Computed values

| Compound | Symmetry | System | Theory | Remark | Result | experiment |
|---|---|---|---|---|---|---|
| tetragonal Ga₇As₆Sb | I-4m2 | - | LDA | - | calculated bandgap energy 0.19 eV | - |
| tetragonal K₂BiNbS₆ | P4/m | at 6 GPa | PBEsol | doubtful | near-Fermi-level density of states (DOS, window half-width ≈ 0.2 eV) 0.125 states/eV per atom | - |
| orthorhombic TiTaCoAl | Pmmm | - | r²SCAN | - | near-Fermi-level density of states (DOS, window half-width ≈ 0.2 eV) 0.993 states/eV per atom; avg. Fermi velocity vF 3.391 10⁵ m/s | - |
| trigonal Co₃PdFe₂ | P3m1 | - | r²SCAN | doubtful: it includes the strain energy of another functional's geometry | heat of formation 0.06 eV atom⁻¹ | - |
| L10 CoPt | P4/mmm | - | PBE | - | magnetic moment per atom 1.12 μ_B/atom | net moment = 1.2 μB/atom |
| tetragonal BaCaTi₂O₆ | P4/mmm | - | r²SCAN | - | calculated direct gap Eg,dir 2.418 eV | - |
| rhombohedral Co₃NiGeSi₃ | R3 | - | PET-OMat-S (machine-learned potential) | - | elastic stiffness constant C44 82.58 GPa; Voigt-Reuss-Hill Poisson ratio ν_VRH 0.296; aggregate compressional wave velocity VP 6.578 km/s; polycrystalline shear wave velocity 3.538 km/s; Debye temperature ΘD from the average sound velocity 523.1 K | - |
| epsilon-cobalt monosilicide | - | +1% biaxial strain in the (001) plane, other dimensions held | PBEsol | - | average nearest-neighbor distance 2.317 Å; shortest bond length from Si to its first coordination sphere 2.317 Å; longest Si bond length in the first coordination shell 2.750 Å | - |
| orthorhombic YNbPt₂ | Amm2 | - | PBEsol | - | mass density 12.63 g/cm³; average nearest-neighbor distance 2.757 Å; unit-cell edge length a 4.321 Å; unit-cell edge length b 3.374 Å; c-axis lattice parameter 10.31 Å; average nearest-neighbor distance at the 7-coordinate Nb site 2.819 Å | - |
| rhombohedral Ga₃Ge₂ | R-3m | on the lattice of Sn3Ge2 | rev-vdW-DF2 | doubtful: a control may not isolate what it is meant to, or may not be quite as described | near-Fermi-level density of states (DOS, window half-width ≈ 0.2 eV) 0.378 states/eV per atom | - |
| tetragonal BaSrBi₆ | P4/mmm | -3% uniaxial strain along [100] | WC | - | near-Fermi-level density of states (DOS, window half-width ≈ 0.2 eV) 0.541 states/eV per atom | - |
| orthorhombic BaSrHf₂O₆ | Pmm2 | - | HSE06 | - | calculated direct gap Eg,dir 5.474 eV | - |
| MgZnSe2 | R3m | at 0.5 GPa | PBEsol | without LO-TO splitting | ω_max(Γ) 298 cm-1 | - |
| monoclinic NbBr₄ (niobium tetrabromide) | C2/m | +4.5% biaxial strain in the (100) plane | rev-vdW-DF2 | - | cell volume per atom 30.1 Å³ per atom | unstrained NbBr4 (C2/m): volume = 28.93 Å³/atom (298 K, diffraction) |
| rhombohedral AlInN₂ | R-3m | +0.75% uniaxial strain along [0001] | LDA | - | lowest zone-center optical phonon frequency (negative if imaginary) 184.3 cm-1; average ε∞ 7.142 | - |
| rhombohedral Mg₄ZnO₅ | R-3m | -0.5% uniaxial strain along [0001] | SevenNet-0 (machine-learned potential) | - | ΔE vs. the undeformed cell 0.181 meV/atom; longitudinal stress in uniaxial tension (+) or compression (−) -1.188 GPa | - |